Crystal; Space group; Theory; Remark; Result; experimental value
Ba3AgBiO6; R-3c; r²SCAN; -; "number of 4d electrons per silver atom in filled states 9.9; centre of gravity of the occupied Ag 4d states with respect to the top of the valence band -2.00 eV; number of 5p electrons per barium atom in filled states 5.9; centre of gravity of the occupied Ba 5p states with respect to the top of the valence band -11.09 eV; number of 6s electrons per bismuth atom in filled states 1.0; centre of gravity of the occupied Bi 6s states with respect to the top of the valence band -8.54 eV"; -
Gd2MgGe2; P4/mbm; r²SCAN; -; cell volume per atom 22.9 Å3/atom; volume = 22.77 Å³/atom (diffraction)
Ba5Bi2O2; P4/mmm; r²SCAN+rVV10; -; cell volume per atom 33.9 Å3/atom; -
NbBS; R-3m; r²SCAN+rVV10; -; "Drude plasma energy ħΩ_p 2.79 eV; rms band velocity at the Fermi level 4.53 ×10⁵ m/s; bulk resistivity × electron mean free path 34.1 ×10⁻¹⁶ Ω m²; lowest plasma frequency ω_p 0.31 eV; Drude plasma energy (maximum over directions) 3.41 eV; electrical resistivity times electron mean free path (ρ·λ) for transport along the best axis 22.8 ×10⁻¹⁶ Ω m²"; -
Cs2CeY2S6; C2/m; r²SCAN+rVV10; -; formation enthalpy -2.14 eV atom⁻¹; -
Sr8AsP5; I-4; r²SCAN+rVV10; -; "interband imaginary permittivity ε″ at 0.5 eV 23; interband imaginary permittivity ε″ at 0.75 eV 9.8; interband imaginary permittivity ε″ at 1 eV 7.3; interband imaginary permittivity ε″ at 1.25 eV 2.9; interband imaginary permittivity ε″ at 1.5 eV 0.72; interband imaginary permittivity ε″ at 2 eV 0.22"; -
KPbTbCl6; P-31c; r²SCAN+rVV10 shifted to the HSE06 gap; 4f levels left out; "E_onset (direct absorption, α = 1/μm) 5.72 eV; calculated absorption onset relative to the band gap 0.12 eV; E_onset (direct absorption, α = 10/μm) 5.75 eV; linear absorption coefficient (direct transitions, 589 nm) 0.00 per μm; photovoltaic efficiency limit of a 0.5 μm film from direct optical transitions 0.0 %"; -
Cs2Ac2PaSe6; C2/m; r²SCAN+rVV10; -; "electron effective mass m_e* at 5° from the (001) normal 13 m₀; electron effective mass perpendicular to that direction 3.0 m₀"; -
MgAs4; P41212; r²SCAN; -; "band gap pressure coefficient -21.0 meV/GPa; calculated derivative of the band gap with respect to ln V 1.03 eV; calculated a_V (lowest direct gap) 0.97 eV; bulk modulus under hydrostatic loading 49.3 GPa"; -
stronadelphite (strontium fluorapatite); -; HSE06; -; calculated band gap E_g 7.13 eV; -
β-chromium(II) diphosphate; -; r²SCAN+U; -; "stiffness matrix element C44 102 GPa; stiffness matrix element C55 66.2 GPa; stiffness matrix element C66 33.4 GPa; stiffness matrix element C15 24.4 GPa; stiffness matrix element C25 45.0 GPa; stiffness matrix element C35 63.2 GPa"; -
Ce2RhIr3Si4; P-4m2; r²SCAN; -; "closest Ir–Si contact distance 2.40 Å; closest Rh–Si contact distance 2.43 Å; closest Ce–Ir contact distance 3.16 Å"; -